First-principles data

LDA run on SbB7P8 in Pmm2 finished: density of states within about 0.4 eV of the Fermi level = 0.229 states/eV per atom
PW91+SOC run on niobium phosphide in P-6m2 finished: density of states within about 0.2 eV of the Fermi level = 0.263 states/eV per atom
rev-vdW-DF2 run on dinickel germanide in P63/mmc (remark: doubtful: it includes the strain energy of another functional's geometry) finished: formation energy = -0.28 eV per atom [measured: Ni2Ge (Pnma): formation enthalpy = -26.3 kcal/mol (298 K)]
PBEsol run on lanthanum niobate in P-4m2, pressurized to 12 GPa finished: computed smallest direct gap = 1.727 eV [measured: LaNbO4 (monoclinic fergusonite, C2/c) at ambient pressure: band gap = 4.35 eV (powder, UV-vis diffuse reflectance)]
PBE run on Sc2YN3 in Immm finished: density = 4.847 g/cm³, mean distance to the nearest neighbour = 2.276 Å, lattice constant a = 3.280 Å, lattice constant b = 4.675 Å, lattice constant c = 9.867 Å, mean distance from the Y site to its 6 nearest neighbours = 2.371 Å
LDA run on TiZrBa2O6 in Amm2 finished: computed band gap = 2.72 eV [measured: TiZrBa2O6 (alloy, Pm-3m): band gap = 3.3 eV (diffuse reflectance)]
LDA run on Ge3C in P3m1 finished: lowest optical phonon at the zone centre (negative if imaginary) = 49.55 cm⁻¹
WC run on bct indium, pressurized to 2 GPa finished: resistivity times mean free path, ρλ (in the basal plane) = 6.456 10⁻¹⁶ Ω m², resistivity times mean free path, ρλ (along c) = 7.388 10⁻¹⁶ Ω m²
PBE+D3(BJ) run on GaIn3O6 in R32 finished: mean electron effective mass = 0.17 electron masses
GLLB-SC run on ZnCdS2 in P3m1 finished: computed smallest direct gap = 2.553 eV
GW (G0W0@PBE) run on titanium orthosilicate in Cmmm finished: computed band gap = 2.77 eV
PBE+D3(BJ) run on InGaTe2 in P63mc finished: formation energy = -0.26 eV per atom
SevenNet-l3i5+D3(BJ) (machine-learned potential) run on cubic HfO2 in Fm-3m finished: formation energy = -3.56 eV per atom [measured: HfO2 (phase not stated): formation enthalpy = -1118 kJ/mol (298 K)]
LDA run on wurtzite aluminum arsenide in P63mc finished: lowest optical phonon at the zone centre (negative if imaginary) = 67.84 cm⁻¹, mean electronic relative permittivity = 9.533 [measured: AlAs (zinc-blende, F-43m): electronic permittivity = 8.2]
PBE run on ScLaSi2O7 in C2, pressurized to 4 GPa finished: volume = 12.7 Å³ per atom
r2SCAN run on BaPbSn2O6 in Cm finished: formation energy = -2.01 eV per atom